First-principles data

| Crystal | Symmetry | Case | Method | Remark | Result | experiment |
|---|---|---|---|---|---|---|
| cubic cesium cadmium chloride | Pm3̄m, no. 221 | - | PBEsol+D3 | - | bulk modulus 40 GPa | - |
| tetragonal BClN₂Na₄ | P4/mmm, no. 123 | fixed Ag₄BN₂Cl cell | DFT-PBEsol | - | mean distance to the nearest neighbour 1.952 Å; mean distance from the Na site to its 2 nearest neighbours 2.213 Å | - |
| B2CS | R3m | - | PET-MAD-S 1.6 (machine-learned potential) | - | volume 9.1 Å³ per atom | - |
| rhombohedral Al₄IrNi₂Ru | R3̄m, no. 166 | - | SevenNet-0 (machine-learned potential) | - | bulk modulus 205 GPa | - |
| trigonal CCr₂HfN₂ | P3̄m1, no. 164 | pressure: 2 GPa | DFT-PBE | doubtful | density of states within about 0.4 eV of the Fermi level 0.623 states/eV per atom | - |
| trigonal AuGaTe₂ | P3̄m1, no. 164 | - | DFT (r2SCAN) | - | volume 24.9 Å³ per atom | - |
| trigonal N₆W₅Zr | P3̄1m, no. 162 | uniaxially strained by +1% along [11̄00] | DFT-PBE | - | volume 10.5 Å³ per atom | - |
| triclinic F₅Mn₃O | P1̄, no. 2 | (001)-plane biaxial strain: +1.5% | DFT-PBEsol | not the ground state | volume 12.3 Å³ per atom | - |
| orthorhombic ordered GeS₀.₅Se₀.₅ | Pmn2₁, no. 31 | - | rev-vdW-DF2 | without LO-TO splitting | top optical phonon 291 cm⁻¹ | - |
| Ga5AlP6 | Cm | -1% biaxial strain in the (001) plane | DFT-PBE | - | hole mass (harmonic mean over directions) 0.244 m_e | - |
| Ag11CuSn4 | Amm2 | - | PET-OMat-S (machine-learned potential) | - | lowest optical phonon at the zone centre (negative if imaginary) 34.78 cm⁻¹ | - |
| V6BiN2 | P312 | - | PET-OMAD-S (machine-learned potential) | - | energy of formation -0.25 eV per atom | - |
| hexagonal indium monosulfide | P6₃mc, no. 186 | - | WC | - | mean Fermi velocity 4.201 10⁵ m/s | - |
| NaCuS | P4/nmm | on the lattice of NaCuSe | DFT (LDA) | doubtful: so small a gap may close between the k-points | calculated band gap 0.04 eV | - |
| orthorhombic nickel digermanide | Cmce, no. 64 | - | SevenNet-0 (machine-learned potential) | - | volume 15.3 Å³ per atom | - |
| tetragonal Co₅Fe₄Ni | P4/mmm, no. 123 | uniaxially strained by +3% along [100] | PET-OMat-S (machine-learned potential) | - | energy relative to the unstrained cell 1.990 meV/atom; uniaxial stress, positive in tension 1.901 GPa | - |
| trigonal N₂TaW | P3m1, no. 156 | (112̄0)-plane biaxial strain: +1% | DFT-PBE | - | strain normal to the (11-20) plane -1.404 % | - |
| NbWAl10 | P312 | -0.75% biaxial strain in the (0001) plane | DFT-PBE | doubtful | density of states within about 0.4 eV of the Fermi level 0.306 states/eV per atom | - |
| CoAuIn2 | Cmmm | +3% biaxial strain in the (100) plane | r²SCAN+rVV10 | - | calculated band gap 0.00 eV | - |
| orthorhombic ordered Hf₀.₅Zr₀.₅O₂ | Cmmm, no. 65 | - | DFT-PBEsol | - | static permittivity 30.3 | Hf0.5Zr0.5O2 (alloy, Pca21): static permittivity = 36 (10 nm film, 1 kHz, zero bias, oxygen-rich (10 s ozone dose), ferroelectric, small-signal capacitance) |
| PbSnGeSe4 | - | sheet | DFT-PBE | - | calculated band gap 0.00 eV | - |
| rhombohedral ordered Ta₀.₂Nb₀.₈C | R3̄m, no. 166 | - | DFT-PBE | - | density of states within about 0.2 eV of the Fermi level 0.386 states/eV per atom | - |
| cubic Laves phase Cr₂Nb | - | (111)-plane biaxial strain: +1% | revPBE | - | density of states within about 0.2 eV of the Fermi level 1.115 states/eV per atom | - |
| Sc3Ru2 | P63/m | on the lattice of Lu3Ru2 | DFT (r2SCAN) | doubtful | density of states within about 0.2 eV of the Fermi level 0.521 states/eV per atom | - |
| monoclinic CGe₈Sn₃ | Pm, no. 6 | - | PBE+D3(BJ) | - | density of states within about 0.4 eV of the Fermi level 0.141 states/eV per atom | - |
| hexagonal C₂CdGeZr₄ | P6̄m2, no. 187 | fixed Zr₄ZnGeC₂ cell | DFT-PBE | - | mean distance to the nearest neighbour 2.457 Å; mean distance from the Cd site to its 12 nearest neighbours 3.215 Å | - |
| orthorhombic GeHf₃O₈ | Pmmm, no. 47 | - | DFT-PBEsol | - | volume 11.8 Å³ per atom | - |
| cubic technetium mononitride | Pm3̄m, no. 221 | pressure: 6 GPa | DFT-PBEsol | - | density of states within about 0.2 eV of the Fermi level 0.625 states/eV per atom | - |
| Zn2As3I | C2/c | - | DFT-PBE | - | mean electron mass 0.24 electron masses | - |
| cubic barium selenate | F4̄3m, no. 216 | fixed BaSO₄ cell | DFT-PBEsol | - | mean distance to the nearest neighbour 1.859 Å; mean distance from the Se site to its 4 nearest neighbours 1.632 Å | - |
| Li | Im-3m | - | DFT (LDA) | - | volume 19.2 Å³ per atom | volume = 21.05 Å³/atom (20 K, diffraction) |
| silicon | - | - | WC | - | bulk modulus 91 GPa | bulk modulus = 98.8 GPa (300 K) |